DFT results

BiCuS2 (100) surface [Pnma, No. 62], 15.4 Å film by DFT (r2SCAN) → calculated minimum direct energy gap 0.654 eV [experimental value: bulk BiCuS2 (Pnma): band gap = 1.65 eV (approximate value)]
monoclinic Li2O3Zr (010) surface [C2/c, No. 15], 4.5 Å film by HSE06@PBE → calculated minimum direct energy gap 3.636 eV [experimental value: bulk Li2O3Zr (C2/c): smallest direct gap = 5.5 eV (powder, UV-vis diffuse reflectance)]
Cd2MgS3 [P3m1], (11-20) surface, 6.1 Å film by TPSS → calculated minimum direct energy gap 2.416 eV
HgZnS2 [R3m], (11-20) surface, 5.9 Å film by DFT (r2SCAN) → calculated minimum direct energy gap 1.902 eV